Simulation summary

## Ag5BiSe4 in P2/c
r2SCAN+D4 results
formation enthalpy: -0.2 eV atom⁻¹

## BeSiN2 in P41212
r2SCAN results
V/N: 9 Å³ per atom
measured: BeSiN2 (Pna21): volume 8.36 Å³/atom (diffraction)

## CoWOF6 in Cm
PBE results
V/N: 15 Å³ per atom

## CaFe2O4 in Fd-3m
r2SCAN+U results
site magnetic moment (max.): 4.02 μB
spontaneous magnetization: 0.00 T
E(lowest non-FM order) − E(FM): -17 meV per magnetic atom
measured: CaFe2O4 (Pnma): ordered moment 4 μB (for Fe, 4.2 K)

## LaTiTaO6 in C2
r2SCAN results
V/N: 13 Å³ per atom

## RaSr2Bi2 in P-3m1
r2SCAN+rVV10 results
formation enthalpy: -1.1 eV atom⁻¹

## Cs2FeCl5 in P4/mmm
r2SCAN+U+rVV10 results
net spin moment: 0.0 Bohr magnetons per atom

## Ta2ZnAl3 in P63/mmc
r2SCAN results
mass density: 9.26 g/cc
ΔE vs. competing phases: 27 meV atom⁻¹
E_coh per atom: 5.01 eV atom⁻¹
total density of states (TDOS) at EF: 0.30 per eV per atom

## CrVBr4 in C2/c, transition: Néel
r2SCAN+U+rVV10 fit to orders, Monte Carlo results
T_N (fit to magnetic configurations): 45 K

## V3NF5 in Pmn21
r2SCAN results
E(lowest non-FM order) − E(FM): -5 meV per magnetic atom

## EuMgSi in P-62m
r2SCAN results
theoretical E_gap: 0.0 eV

## ordered Ge0.5Si0.5P in R3m
HSE06 results
theoretical lowest direct bandgap: 2.67 eV

## CsLiMg2Bi2 in P4/nmm
HSEsol results
theoretical E_gap: 1.2 eV

## ZrGeTe4 in Cmc21
r2SCAN results
formation enthalpy: -0.6 eV atom⁻¹

## AcIn3 in P63/mmc
r2SCAN results
net spin moment: 0.0 Bohr magnetons per atom

## MnSbF8 in C2, double counting: following, kelvin: 600
PBEsol+DMFT at 600 K results
share of the density of states projected onto magnetic ions at the poorer gap edge in dynamical mean-field theory (0 if there is no gap or a wide band sets it): 54 %

## Mn2NbSbO8 in Imm2
PBE results
mass density: 5.48 g/cc
ΔE vs. competing phases: 56 meV atom⁻¹
E_coh per atom: 5.38 eV atom⁻¹

## CuAs2O6 in C2/m
r2SCAN results
mass density: 5.75 g/cc
E_coh per atom: 4.12 eV atom⁻¹

## KBOS in Cc
r2SCAN+rVV10 results
bulk modulus: 31 GPa

## Zr8B3 in I4/mmm
r2SCAN results
V/N: 20 Å³ per atom

## CsBe2F5 in P4132
r2SCAN0 results
theoretical lowest direct bandgap: 10.85 eV
mass density: 3.36 g/cc
ΔE vs. competing phases: -15 meV atom⁻¹

## Ca2SiP4 in I-42d
DD-r2SCANH results
DD-r²SCANH direct–fundamental gap difference Eg,dir − Eg: 0.00 eV

## Cs5Bi3B2S10 in P2/m
r2SCAN+rVV10 results
formation enthalpy: -1.0 eV atom⁻¹

## Cs6V2Cl5F7 in P4/mmm
r2SCAN+U results
remark: the magnetic order is undecided
net spin moment: 0.2 Bohr magnetons per atom

## ZrBr3 in P63/mcm
r2SCAN+rVV10 results
mass density: 4.49 g/cc
ΔE vs. competing phases: -25 meV atom⁻¹
measured: density 4.52 g/cm³ (hexagonal)

## D024 TiNi3, NSP calculation
r2SCAN results
V/N: 11 Å³ per atom
measured: TiNi3 (P63/mmc): volume 11.67 Å³/atom (diffraction)

## ordered AuTe0.5S0.5 in Pmn21
r2SCAN+D4 results
mass density: 8.83 g/cc

## RbMg4Sb3 in P4/mmm
HSE06 results
theoretical E_gap: 1.4 eV

## Be11CP6 in R3
r2SCAN results
formation enthalpy: -0.3 eV atom⁻¹

## Zr2Os2Si in C2/c
PBE results
formation enthalpy: -0.5 eV atom⁻¹

## Mn2VF6 in P-31m
r2SCAN+U results
theoretical E_gap: 1.8 eV

## FeAl(PO4)2 in C2
r2SCAN+U results
formation enthalpy: -2.6 eV atom⁻¹